DFT results

Within PBEsol, NaScPb₂O₆ (R3) (+0.5% biaxial strain in the (10-10) plane) is found to have an atomic volume of 13.4 Å3/atom.

FeZn (Pm-3m) was studied in HSE06, where its atomic volume equals 13.6 Å3/atom.

Within r2SCAN, GeSiO4 (Cmmm) (-1% biaxial strain in the (001) plane) is found to have an atomic volume of 8.4 Å3/atom.

Within PBEsol, Ti₆InSb₂ (P-62m) is found to have an atomic volume of 18.4 Å3/atom.

Ti₂N₂O (I4/mmm) was studied in r2SCAN, where its atomic volume equals 14.2 Å3/atom.

BaMgTe₂ (Pnma) was studied in PET-OMAD-S (machine-learned potential), where its atomic volume equals 35.6 Å3/atom.

Within LDA, Cd3SnSe4 (I-42m) (+2% uniaxial strain along [100]) is found to have an atomic volume of 29.4 Å3/atom.

La₂Zr₂O₅S₂ (I4/mmm) (at 6 GPa) was studied in r²SCANh+SOC, where its atomic volume equals 17.2 Å3/atom.

cubic CdS (F-43m) (+2% uniaxial strain along [001]) was studied in r²SCAN+D3(BJ), where its atomic volume equals 25.0 Å3/atom. As measured, unstrained CdS (F-43m) has a volume of 24.81 Å³/atom (diffraction).

Within PBEsol, Sc₂HfO₅ (Cmcm) is found to have an atomic volume of 13.3 Å3/atom.

Within rev-vdW-DF2, NbWTe₄ (Cm) is found to have an atomic volume of 25.9 Å3/atom.

NiIn₂ (Fm-3m) (+2% biaxial strain in the (001) plane) was studied in r²SCAN+rVV10, where its atomic volume equals 19.7 Å3/atom.

GePb₂Te₃ (P-3m1) (at 2 GPa) was studied in PET-OMAD-S (machine-learned potential), where its atomic volume equals 29.5 Å3/atom.

K₃H₃Br₂ClI₃ (P1) was studied in PBEsol (remark: doubtful), where its atomic volume equals 36.8 Å3/atom.

SrCaPt₃Zn (R3m) (at 10 GPa) was studied in rMS-RPBEl, where its atomic volume equals 17.8 Å3/atom.

Within PBEsol, HfW₂N (P4/nmm) is found to have an atomic volume of 13.7 Å3/atom.

IrB (P6₃/mmc) was studied in rMS-RPBEl, where its atomic volume equals 10.4 Å3/atom.

Within r2SCAN, NiNb₂O₆ (C2/m) is found to have an atomic volume of 12.1 Å3/atom. Experiment gives NiNb2O6 (Pbcn) a volume of 11.09 Å³/atom (diffraction).

Within LDA, ScCu5 (P6/mmm) is found to have an atomic volume of 13.2 Å3/atom.

Within r2SCAN, HgZn2S3 (Imm2) is found to have an atomic volume of 21.5 Å3/atom.

Within HISS, Sn₃Pb₂Si₃ (Amm2) (at 3 GPa) is found to have an atomic volume of 28.1 Å3/atom.

Within PET-MAD-S 1.6 (machine-learned potential), TaWMo₂P₄ (Pmm2) is found to have an atomic volume of 14.8 Å3/atom.

Within PET-OMat-S (machine-learned potential), ZrVGa (I4/mmm) is found to have an atomic volume of 17.4 Å3/atom.

Ta₃S (Pm-3n) was studied in HSE06, where its atomic volume equals 16.3 Å3/atom.

Within PBEsol, Heusler ScPd₂In is found to have an atomic volume of 17.0 Å3/atom.

BaMg₃La₂ (P4/mmm) was studied in OFR2, where its atomic volume equals 33.3 Å3/atom.

Sr₂YAgTe₄ (P2/m) was studied in optB88-vdW, where its atomic volume equals 33.5 Å3/atom.

Na₃LiSe₂ (P-4m2) was studied in BLYP, where its atomic volume equals 25.4 Å3/atom.

K₃TaS₂Se₂ (Fmm2) was studied in r2SCAN, where its atomic volume equals 31.2 Å3/atom.

BaMnO₂ (Cmcm) was studied in HSE06, where its atomic volume equals 17.0 Å3/atom.

Within PBEsol, Ba₃Be₃As₂PH₃ (R3) is found to have an atomic volume of 17.4 Å3/atom.

W₂STe₃ (Cm) was studied in vdW-DF2, where its atomic volume equals 27.0 Å3/atom.